According to LDA, Gd1 Ru2 in Fd-3m has a volume of 17.0 Å³ per atom. According to r²SCAN, In1 O6 Sc2 Y1 in R3 (+1% biaxial strain in the (0001) plane) has a volume of 12.8 Å³ per atom. According to r2SCAN+rVV10, AsSbSeTe2 in R3m has a volume of 28.8 Å³ per atom. At the PBE level, ordered Hf0.25Ti0.75N in C2/m (-2% biaxial strain in the (100) plane) shows a volume of 9.9 Å³ per atom. At the PBE+D3 level, 2H-SnS2 in P-3m1 (-1.6% biaxial strain in the (0001) plane) shows a volume of 22.8 Å³ per atom. According to MACE-MPA-0+D3(BJ) (machine-learned potential), ordered W0.5Mo0.5S2 in P-3m1 (+0.5% biaxial strain in the (0001) plane) has a volume of 18.0 Å³ per atom. According to PET-MAD-S 1.6 (machine-learned potential), eta2-AlCu in C2/m (+1.2% uniaxial strain along [001]) has a volume of 13.8 Å³ per atom. When unstrained AlCu (C2/m) is measured, the volume is 14.03 Å³/atom (diffraction). According to PBEsol, ordered Hf0.4Ti0.6N in R-3m has a volume of 10.1 Å³ per atom. According to r²SCAN, hcp thallium metal (-1% biaxial strain in the (0001) plane) (remark: doubtful: the k-mesh, or the interpolation on it, may be too coarse) has a volume of 29.8 Å³ per atom. As measured, unstrained Tl (P63/mmc) has a volume of 28.57 Å³/atom (297 K, diffraction). At the PBEsol level, Ru2 Sn1 Ta1 in Fm-3m shows a volume of 15.8 Å³ per atom. At the PBEsol level, Bi1 O3 Sc1 in Cc (-1.2% biaxial strain in the (100) plane) shows a volume of 13.3 Å³ per atom. Measurements on unstrained Bi1 O3 Sc1 (C2) find a volume of 13.73 Å³/atom (diffraction). At the PBEsol level, Al2 C1 N1 Ti4 in P-3m1 (-1% biaxial strain in the (0001) plane) shows a volume of 13.1 Å³ per atom. According to PET-OMat-S (machine-learned potential), BaTiO3 in C2221 (+1.5% uniaxial strain along [001]) has a volume of 14.0 Å³ per atom. Measurements on unstrained BaTiO3 (R3m) find a volume of 12.84 Å³/atom (diffraction). At the PBE level, Ga3 N1 P1 Sb1 in Imm2 shows a volume of 20.0 Å³ per atom. According to PBE, LuAlO3 in Cm has a volume of 12.3 Å³ per atom. According to MACE-MPA-0 (machine-learned potential), Bi1 Mn1 O2 S1 in P4mm (remark: doubtful: it relaxed to a cell whose proportions differ from the given one's by over 8%) has a volume of 16.4 Å³ per atom.